DFT results

crystal  symmetry  case  functional  result  experiment
monoclinic Sn4ZnCs2  P2/c  -  DFT (PBE)  net magnetic moment 0.00 μB/atom  -
ScTaFe2  Fm-3m  -  HSE06 hybrid DFT  calculated band gap 0.00 eV  -
orthorhombic SbNS2Cl6  Immm  -  rev-vdW-DF2  calculated least direct gap 1.18 eV  -
tetragonal InAgSiTe4  I-4  -  r2SCAN meta-GGA  net magnetic moment 0.00 μB/atom  -
tetragonal TaRhSr2O6  I4/m  -  r2SCAN meta-GGA  formation energy -2.75 eV/atom  -
tetragonal AlFe5Mn2  P4/mmm  -  r2SCAN meta-GGA  largest atomic moment 3.25 μB; magnetisation 2.29 T; size of the spin polarisation at Fermi level 49 %; lead of parallel spins over the best other order 21 meV per magnetic atom  -
tetragonal Zn4CuLaSi2  P4/mmm  -  r2SCAN meta-GGA  volume 17.2 Å³/atom  -
Na2Eu2Ti3O10  I4/mmm  -  r2SCAN meta-GGA  volume 12.1 Å³/atom  -
monoclinic CoSrGeO4  Cc  double counting: following, kelvin: 600  PBEsol+DMFT at 600 K  magnetic ions' share of the states at the poorer edge of the gap by DMFT, taken as 0 if there is no gap or a wide band sets it 0.0 %; mean lasting moment of the Co atoms by DMFT 2.9 μB  -
KAgCuF4  I-4m2  -  r²SCAN+rVV10  formation energy -1.91 eV/atom  -
orthorhombic MnCoSi2N4  P222_1  element: Mn  r²SCAN+U (U by linear response)  band gap by r2SCAN with its own U alone 3.35 eV  -
chalcopyrite ZnSiAs2  I-42d  -  HSE06 hybrid DFT  formation energy -0.27 eV/atom  formation enthalpy -92.9 kJ/mol
cubic GaRh4Co3  Im-3m  -  r2SCAN meta-GGA  density 10.39 g/cm³; cohesive energy 5.04 eV/atom; states at Fermi level 0.57 per eV per atom  -
hexagonal Bi3CuY2Sm3  P6_3/mcm  -  r2SCAN meta-GGA  volume 27.8 Å³/atom  -
orthorhombic Be4OsCo  Imm2  -  r2SCAN meta-GGA  density 8.65 g/cm³; energy above competing phases 44 meV/atom; cohesive energy 4.91 eV/atom; states at Fermi level 0.24 per eV per atom  -
hexagonal BeY3B5  P-62m  -  r2SCAN meta-GGA  formation energy -0.50 eV/atom  -
BaUTiO6  P4/nmm  -  r²SCAN+U  volume 15.5 Å³/atom  BaUTiO6 (P21/c): volume 15.32 Å³/atom (diffraction)
monoclinic VFe2NiO6  P2_1  -  r2SCAN meta-GGA  formation energy -1.84 eV/atom  -
hexagonal Zn3PtRh2U3  P-62m  -  r2SCAN meta-GGA  volume 19.1 Å³/atom  -
ZnAc2O2Br4  P-4m2  -  r2SCAN meta-GGA  density 6.04 g/cm³; energy above competing phases 33 meV/atom; cohesive energy 4.69 eV/atom  -
Sr2(HF2)F5  P-3m1  -  r2SCAN meta-GGA  net magnetic moment 0.00 μB/atom  -
tetragonal Mg2KRbF6  P4/mmm  -  PBE0  calculated band gap 10.24 eV  -
trigonal KGdSe2O8  P-3m1  -  r2SCAN meta-GGA  formation energy -1.65 eV/atom  -
rhombohedral C3PN3  R3m  -  r²SCAN+D4  formation energy 0.65 eV/atom  -